DFT results

When Cd3PbSeTe3 (Pmm2) (ε_biax = +1% in the (001) plane) is calculated with PET-OMat-S (machine-learned potential), the volume is 37.7 Å³ per atom.
We ran PET-OMAD-S (machine-learned potential) on AlSc6LaN8 (C2/m) and found that its lowest optical phonon at the zone centre (negative if imaginary) is -240.2 cm⁻¹.
We ran PET-MAD-S 1.6 (machine-learned potential) on Hg4Cd2S3Se3 (Cm) and found that its shear modulus (Hill average) is 13.47 GPa, its Young's modulus (Hill average) is 37.11 GPa, its Poisson's ratio (Hill average) is 0.378, its longitudinal speed of sound in a polycrystal is 3.175 km/s, its transverse speed of sound in a polycrystal is 1.406 km/s and its elastic Debye temperature is 156.3 K.
When PdZrSi (P-62m) is calculated with PBEsol, the formation energy is -1.04 eV per atom.
When CdGe3C2 (P3m1) is calculated with PET-OMat-S (machine-learned potential) (remark: without LO-TO splitting), the highest zone-center phonon is 697 cm⁻¹.
We ran r2SCAN on GaFe4Ti3 (P4/mmm) (ε_biax = +3% in the (001) plane) and found that its reflectance at 589 nm is 57.18 %, its refractive index at 589 nm is 5.007, its extinction coefficient at 589 nm is 3.270, its refractive index at 193 nm is 1.048 and its extinction coefficient at 193 nm is 2.171.
When SnIn3Ag12 (Im-3m) is calculated with r2SCAN, the density is 9.866 g/cm³, the mean distance to the nearest neighbour is 2.961 Å, the lattice constant a is 8.395 Å and the mean distance from the Sn site to its 12 nearest neighbours is 2.976 Å.
We ran rev-vdW-DF2 on SeO3 (Cmcm) (at 2 GPa) and found that its electron effective mass is 0.55 electron masses.
When NiPdRu2SiGe3 (P1) (P1 ordered phase, 50% dissimilar pairs) is calculated with r2SCAN, the density of states within about 0.4 eV of the Fermi level is 0.333 states/eV per atom and the energy relative to the Cm order is -0.861 meV/atom.
When Ag2SnCl6 (R-3) (-1% biaxial strain in the (0001) plane) is calculated with mTASK, the electron effective mass is 1.32 electron masses.
When Ni9Ru2Cr (P4/mmm) is calculated with HSE06, the calculated band gap is 0.00 eV.
When β-InSe (P63/mmc) is calculated with LDA, the lowest optical phonon at the zone centre (negative if imaginary) is 22.77 cm⁻¹.
We ran MACE-MPA-0 (machine-learned potential) on AuIn3Sr4N4 (I4mm) (ε_biax = -0.75% in the (001) plane) and found that its energy relative to the unstrained cell is 0.767 meV/atom and its mean in-plane stress, positive in tension is -0.805 GPa.
When Sn2Ag2YCa (P-3m1) is calculated with PBEsol, the bulk modulus is 56 GPa.
Experiment gives unstrained Ti2MgO5 (Cmcm) a volume of 11.37 Å³/atom (diffraction). We ran PBEsol on karrooite (Ti2MgO5) (ε_biax = +1.6% in the (010) plane) and found that its volume is 11.5 Å³ per atom.
We ran WC on Ga3AlN3Sb (Pm) (remark: doubtful: it includes the strain energy of another functional's geometry) and found that its formation energy is -0.29 eV per atom.
We ran rVV10 on C6H4S4 (P-1) (at 4.5 GPa) (remark: doubtful: the cell isn't fully relaxed) and found that its electron effective mass is 2.08 electron masses.
When ULi2O4 (Cmmm) is calculated with revPBE0 (remark: doubtful: it relaxed to a cell whose proportions differ from the given one's by over 8%), the bulk modulus is 45 GPa.
When AlCo4Mn3 (Cmmm) (ε_biax = +1.5% in the (001) plane) is calculated with r2SCAN, the magnetic moment is 1.52 μB per atom.
When Zr3O (R-3c) (ε_biax = +2% in the (11-20) plane) is calculated with PBEsol, the calculated band gap is 0.00 eV.
We ran HSE06 on Pt2VS6 (R-3) (FM) and found that its density of states within about 0.4 eV of the Fermi level is 0.393 states/eV per atom and its spin polarisation near the Fermi level is 40.01 %.
We ran PBEsol on ScAgIn2 (Fm-3m) and found that its volume is 20.5 Å³ per atom.
When C6H4Te4 (P21/c) is calculated with LDA (remark: doubtful: it includes the strain energy of another functional's geometry), the formation energy is 0.51 eV per atom.
We ran PBEsol on ordered PbMnS0.5Te1.5 (C2/m) (in the unit cell of Pb2Cd2STe3) and found that its magnetic moment is 1.25 μB per atom.
When TiBi2Cu2O4SeS (Cmcm) is calculated with PBEsol (remark: doubtful: the gap is so narrow that the bands may be inverted), the hole mass (harmonic mean over directions) is 0.810 m_e.
We ran PBEsol on CsCoS2 (Immm) (-0.75% biaxial strain in the (100) plane) and found that its density of states within about 0.2 eV of the Fermi level is 0.691 states/eV per atom, its spin polarisation near the Fermi level is -33.85 %, its largest spin moment on one atom is 0.450 μB, its energy relative to the unstrained cell is 0.541 meV/atom and its mean in-plane stress, positive in tension is -0.351 GPa.
When Au8Ge (I4/mmm) is calculated with r2SCAN, the bulk modulus is 139 GPa.
We ran PBEsol on TiNb5Ga2C2 (Amm2) and found that its lowest optical phonon at the zone centre (negative if imaginary) is 123.2 cm⁻¹.
When AuPt6Cr (P4/mmm) (AFM, alternating (100) planes) is calculated with PBEsol, the magnetic moment is 0.00 μB per atom.
When InB3N2P2 (Pmm2) (ε_biax = +3% in the (010) plane) is calculated with r2SCAN+rVV10, the onset of strong absorption (10 per μm) is 1.059 eV, the reflectance at 589 nm is 33.10 %, the refractive index at 589 nm is 3.009, the extinction coefficient at 589 nm is 1.385, the refractive index at 193 nm is 2.706 and the extinction coefficient at 193 nm is 0.697.
When Co6Hf2C (Fm-3m) is calculated with PBEsol (remark: doubtful), the elastic constant C11 is 354.5 GPa, the Poisson's ratio (Hill average) is 0.295 and the longitudinal speed of sound in a polycrystal is 5.713 km/s.
We ran SevenNet-0 (machine-learned potential) on Al2Co4FeCr (R-3m) and found that its formation energy is -0.37 eV per atom.